ZrTa2C3 (C2/m, no. 12), (001)-plane biaxial strain: +2.25%, cell clamped out of plane by GGA-PBEsol → density of states within about 0.4 eV of the Fermi energy 0.308 states/eV per atom, strain energy 24.62 meV per atom, ⟨σ∥⟩ (tension positive) 14.88 GPa
PbCaZr2O6 (Cmmm) by MACE-MPA-0 (machine-learned potential) → enthalpy of formation -2.9 eV/atom
AuInTe2 (P-6m2, no. 187), external pressure of 2 GPa by PBE+D4 → volume 32 A^3/atom
Be3CdO4 (I-42m, no. 121), keeping the Be3MgO4 lattice by HSE → calculated bandgap energy 5.2 eV
LiF (Fm-3m) by PBE+D4 → compression modulus 71 GPa; vs expt.: bulk modulus = 67.1 GPa (rocksalt, 293 K)
ordered GeS0.5Se0.5 (Pmc21, no. 26) by rVV10 → Voigt–Reuss–Hill shear modulus 17.01 GPa, isotropic Young's modulus in the Voigt–Reuss–Hill (VRH) scheme 42.83 GPa, Poisson's ratio νH in the Hill approximation 0.259
titanium orthosilicate (TiSiO4) (I-4, no. 82), +1% (110) biaxial strain by rigid-ion Morse (force field) → volume 20 A^3/atom
ordered In0.5Ga0.5Se (P63mc, no. 186) by r2SCAN+rVV10 (remark: without LO-TO splitting) → highest optical phonon frequency at Γ 270 cm-1
tetragonal WSi2 (I4/mmm), -1% biaxial strain in the (100) plane by WC → calculated bandgap energy 0.0 eV; vs expt.: WSi2 (hexagonal, P6222): band gap = 0.4 eV (film, thermal gap from intrinsic region above 800 K, metastable phase, sheet resistivity vs temperature)
ordered TiGe0.5Si0.5 (P4/mmm, no. 123), external pressure of 8 GPa by GGA-PBE (remark: doubtful) → avg. Fermi velocity vF 3.818 10⁵ m/s
akimotoite (magnesium metasilicate) by PET-OMat-S+D3(BJ) (machine-learned potential) → energy relative to the C2/m phase -137.0 meV per atom
ordered Cd0.6Hg0.4S0.6Se0.4 (R3m, no. 160), -1.5% (0001) biaxial strain by GGA-PBE → lowest optical phonon frequency at Γ (imaginary shown as negative) 18.54 cm-1
caesium selenide (Cs2Se) (P63/mmc, no. 194), external pressure of 1 GPa by GGA-PBE → relative volume change -6.751 %
ordered Sc0.75In0.25N (C2/m, no. 12), +1% (001) biaxial strain by GGA-PBEsol → largest In–ligand distance in the first coordination shell 2.338 Å, out-of-plane strain normal to (001) -0.625 %
Sb2STe2 (Cm) by revTPSS (remark: doubtful: it includes the strain energy of another functional's geometry) → enthalpy of formation -0.1 eV/atom
WTi3O8 (P2/m, no. 10), under +0.75% shear between [010] and [001] by PET-OMat-S (machine-learned potential) → strain energy -0.488 meV per atom, shear stress τ -0.078 GPa
Ru2Co3Ni3 (P4mm) by r²SCAN → total magnetic moment per atom 1.3 μ_B/atom
wolframite-type scandium orthotantalate by r2SCAN+D3(BJ) → volume 12 A^3/atom
beta-quartz germanium oxide by rigid-ion Morse (force field) → volume 17 A^3/atom; vs expt.: GeO2 (P42/mnm): volume = 9.22 Å³/atom (diffraction)
Fe2RuGa (Fm-3m) by GGA-PBEsol → volume 12 A^3/atom
Al4B4N7Sb (Pmm2, no. 25) by r2SCAN+D3(BJ) → volumetric mass density 2.964 g/cm3, average distance from each atom to its closest neighbor 1.622 Å, cell parameter a 2.903 Å, lattice constant b 13.58 Å, c-axis lattice parameter 5.272 Å, ⟨d⟩ from the Sb site to its 3 NNs 1.999 Å
ordered Mg0.5Hg0.5Se0.5Te0.5 (R3m, no. 160) by LDA → enthalpy of formation -0.6 eV/atom
SrMnBi2 (I-4m2, no. 119), +1.5% [110] uniaxial strain by B3LYP → total magnetic moment per atom 0.0 μ_B/atom
Si3C (P3m1, no. 156), +0.8% (0001) biaxial strain by LDA → density of states within about 0.4 eV of the Fermi energy 0.167 states/eV per atom
K2MgFeF6 (C2/m, no. 12) by r2SCAN+rVV10 → maximum atom-resolved spin moment 3.432 μB
LuYCo8C8 (P-4m2, no. 115) by GGA-PBE → maximum atom-resolved spin moment 0.000 μB
CaTa2O6 (Fm-3m) by GGA-PBE → Poisson's ratio νH in the Hill approximation 0.274, longitudinal sound speed in the polycrystalline material 7.234 km s⁻¹, S-wave velocity of the polycrystalline material 4.039 km s⁻¹, ΘD (elastic) 557.1 K
ordered In0.25Ga0.25Al0.5N (Cm, no. 8), +2% (001) biaxial strain by GGA-PBE → calculated bandgap energy 1.4 eV
ordered Ga0.25Al0.75N (P-43m, no. 215) by r²SCAN → calculated smallest valence-to-conduction band gap at the same k-point 4.007 eV; vs expt.: Ga0.25Al0.75N (alloy, wurtzite, P63mc): band gap = 5.25 eV (film, 300 K, deep-UV photoluminescence)
ordered MnNi2In0.5Ga0.5 (R-3m, no. 166), -3.6% [1-100] uniaxial strain by PET-OMat-S (machine-learned potential) → strain energy 3.507 meV per atom, uniaxial normal stress (compression negative) -3.421 GPa
WTiO4 (P-421m), +3% biaxial strain in the (001) plane by GGA-PBEsol → out-of-plane strain normal to (001) -2.700 %
ZrNbO4 (P4/mmm, no. 123) by PBE+D3(BJ)-ATM → density of states within about 0.2 eV of the Fermi energy 0.742 states/eV per atom